Calculated properties

DFT-r2SCAN run on TiB₂ in P6/mmm, keeping the ZrB₂ lattice finished: phonon-limited in-plane resistivity ρ_ab at 300 K = 13.04 uOhm cm, phonon-limited electrical resistivity ρ_c at 300 K = 15.34 uOhm cm, total EPC strength λ = 0.153, mean free path l_e of conduction electrons at 300 K = 19.66 nm [measured: unstrained TiB2 (P6/mmm): resistivity 7 μΩ cm, resistivity 6.5 μΩ cm (single crystal, along c, 293 K)]
DFT-PBEsol run on ordered Zr₀.₅Ti₀.₅Ge in R3̄m finished: phonon-limited in-plane resistivity ρ_ab at 300 K = 48.33 uOhm cm, phonon-limited electrical resistivity ρ_c at 300 K = 34.07 uOhm cm, total EPC strength λ = 0.220, mean free path l_e of conduction electrons at 300 K = 11.14 nm
DFT-PBEsol run on ordered MoSb₀.₅P₀.₅ in P6̄m2, keeping the Mo₂AsP lattice finished: phonon-limited in-plane resistivity ρ_ab at 300 K = 17.16 uOhm cm, phonon-limited electrical resistivity ρ_c at 300 K = 9.472 uOhm cm, total EPC strength λ = 0.321, mean free path l_e of conduction electrons at 300 K = 7.892 nm
DFT-r2SCAN run on hexagonal ReB2 in P63/mmc, +1% uniaxial strain along [0001], other dimensions held finished: phonon-limited in-plane resistivity ρ_ab at 300 K = 13.32 uOhm cm, phonon-limited electrical resistivity ρ_c at 300 K = 3.155 uOhm cm, total EPC strength λ = 0.238, mean free path l_e of conduction electrons at 300 K = 16.67 nm
DFT-r2SCAN run on anti-NiAs-type NbN, biaxial ε_∥ = -1%, (0001) plane finished: phonon-limited in-plane resistivity ρ_ab at 300 K = 19.31 uOhm cm, phonon-limited electrical resistivity ρ_c at 300 K = 15.55 uOhm cm, total EPC strength λ = 0.172, mean free path l_e of conduction electrons at 300 K = 16.52 nm [measured: unstrained NbN (cubic, Fm-3m): resistivity 58 μΩ cm; unstrained NbN (phase not stated): resistivity 60 μΩ cm (300 K, nitrided powder), electron–phonon coupling constant 0.95 (femtosecond pump-probe reflectivity)]
DFT-PBEsol run on WTaN in P3m1 finished: phonon-limited in-plane resistivity ρ_ab at 300 K = 40.86 uOhm cm, phonon-limited electrical resistivity ρ_c at 300 K = 27.92 uOhm cm, total EPC strength λ = 1.647, mean free path l_e of conduction electrons at 300 K = 1.984 nm
DFT-r2SCAN run on Al₃Ag in I4/mmm finished: phonon-limited in-plane resistivity ρ_ab at 300 K = 5.789 uOhm cm, phonon-limited electrical resistivity ρ_c at 300 K = 6.339 uOhm cm, total EPC strength λ = 0.522, mean free path l_e of conduction electrons at 300 K = 11.90 nm
DFT-r2SCAN run on WNb₂CN₂ in P3m1 (remark: doubtful) finished: phonon-limited in-plane resistivity ρ_ab at 300 K = 33.56 uOhm cm, phonon-limited electrical resistivity ρ_c at 300 K = 65.84 uOhm cm, total EPC strength λ = 0.121, mean free path l_e of conduction electrons at 300 K = 15.77 nm
DFT-PBEsol run on SnAg₂Au in P6̄m2 (remark: doubtful) finished: phonon-limited in-plane resistivity ρ_ab at 300 K = 8.684 uOhm cm, phonon-limited electrical resistivity ρ_c at 300 K = 12.20 uOhm cm, total EPC strength λ = 0.550
DFT-PBEsol run on TiTaC₂ in R3m finished: phonon-limited in-plane resistivity ρ_ab at 300 K = 22.12 uOhm cm, phonon-limited electrical resistivity ρ_c at 300 K = 18.30 uOhm cm, total EPC strength λ = 0.418, mean free path l_e of conduction electrons at 300 K = 7.117 nm
DFT-r2SCAN run on WZrN in P3m1, keeping the TiWN lattice finished: phonon-limited in-plane resistivity ρ_ab at 300 K = 18.48 uOhm cm, phonon-limited electrical resistivity ρ_c at 300 K = 11.15 uOhm cm, total EPC strength λ = 0.470, mean free path l_e of conduction electrons at 300 K = 7.627 nm
DFT-r2SCAN run on WC-type VN in P-6m2 (remark: doubtful) finished: phonon-limited in-plane resistivity ρ_ab at 300 K = 19.22 uOhm cm, phonon-limited electrical resistivity ρ_c at 300 K = 21.34 uOhm cm, total EPC strength λ = 0.055, mean free path l_e of conduction electrons at 300 K = 38.51 nm [measured: VN (Fm-3m): resistivity 85 μΩ cm (295 K, handbook value), electron–phonon coupling constant 0.54 (by McMillan's formula, Coulomb parameter 0.11)]
DFT-PBEsol run on VMoN₂ in P6̄m2, keeping the NbVN₂ lattice finished: phonon-limited in-plane resistivity ρ_ab at 300 K = 10.64 uOhm cm, phonon-limited electrical resistivity ρ_c at 300 K = 182.6 uOhm cm, total EPC strength λ = 0.280, mean free path l_e of conduction electrons at 300 K = 8.264 nm
DFT-r2SCAN run on hexagonal WC in P-6m2, +1.2% uniaxial strain along [0001] finished: phonon-limited in-plane resistivity ρ_ab at 300 K = 14.52 uOhm cm, phonon-limited electrical resistivity ρ_c at 300 K = 10.96 uOhm cm, total EPC strength λ = 0.140, mean free path l_e of conduction electrons at 300 K = 26.49 nm [measured: unstrained WC (P-6m2): resistivity 20 μΩ cm (298 K); unstrained WC (WC type, P-6m2): resistivity 19.2 μΩ cm]
DFT-PBEsol run on D022 Al₃Ta, at p = 9 GPa (remark: doubtful) finished: phonon-limited in-plane resistivity ρ_ab at 300 K = 18.93 uOhm cm, phonon-limited electrical resistivity ρ_c at 300 K = 18.25 uOhm cm, total EPC strength λ = 0.091, mean free path l_e of conduction electrons at 300 K = 38.44 nm [measured: Al3Ta (I4/mmm) at ambient pressure: resistivity 141.9 μΩ cm]
DFT-PBEsol run on W₂Mo in P3̄m1, keeping the TiW₂ lattice finished: phonon-limited in-plane resistivity ρ_ab at 300 K = 5.383 uOhm cm, phonon-limited electrical resistivity ρ_c at 300 K = 5.281 uOhm cm, total EPC strength λ = 0.325, mean free path l_e of conduction electrons at 300 K = 15.23 nm